formula  space group  system  lab value  method  average volume per atom [Å3/atom]
monoclinic NaFePd2O6  P21/m, monoclinic  -  -  r2SCAN+U  13.0
monoclinic HfTa3Te6  Cm, monoclinic  -  -  optB86b-vdW  26.7
rhombohedral LaEu2Pt7B2  R-3m, rhombohedral  -  -  r2SCAN meta-GGA  17.2
monoclinic NbVBr6  C2, monoclinic  -  -  r2SCAN+U+rVV10  28.1
hexagonal Li2CuAs  P63/mmc, hexagonal  -  -  r2SCAN+rVV10  14.6
SrOs2Si2  I4/mmm  no spin  -  r2SCAN meta-GGA  18.2
AuNO3  I-42m  -  -  r2SCAN+rVV10  14.8
cubic Rb2HgPdF6  Fm-3m, cubic  -  -  HSE06 hybrid DFT  17.6
cubic Mn3Fe5Co8  Pm-3m, cubic  -  -  r2SCAN meta-GGA  11.5
cubic Cs2NaCuCl6  Fm-3m, cubic  -  -  r2SCAN+rVV10  26.5
triclinic Dy2B4O9  P-1, triclinic  -  -  HSE06 hybrid DFT  9.2
Cs8Co2S5Br3  Cm  -  -  r2SCAN meta-GGA  39.1
orthorhombic AcBiFe2O6  Pmc21, orthorhombic  -  -  r2SCAN+rVV10  12.5
V5SiB2 T2 phase  -  -  volume 11.38 Å³/atom (diffraction)  DFT (PBE)  11.2
tetragonal LaCu2O4  I41/a, tetragonal  -  -  r2SCAN meta-GGA  12.0
cubic PrRu4P12  Im-3, cubic  -  -  DFT (PBE)  15.7
trigonal Ni2Ga3  P-3m1, trigonal  -  volume 13.89 Å³/atom (diffraction)  DFT (PBE)  14.2
cubic Cs2NaIrH6  Fm-3m, cubic  -  -  DFT (PBE)  16.7
tetragonal BaCu2Te2  I4/mmm, tetragonal  -  -  r2SCAN meta-GGA  25.9
orthorhombic Li2CrO3  Cmcm, orthorhombic  -  -  r2SCAN+U  9.9
orthorhombic LuAcCl6  Pmma, orthorhombic  -  -  r2SCAN+rVV10  25.2
monoclinic V6O13  C2/m, monoclinic  -  volume 11.49 Å³/atom (diffraction)  r2SCAN meta-GGA  11.9
ThOs2B2  Fddd  no spin  -  r2SCAN meta-GGA  15.2
BPN2F2  Pc  -  -  optB86b-vdW  10.7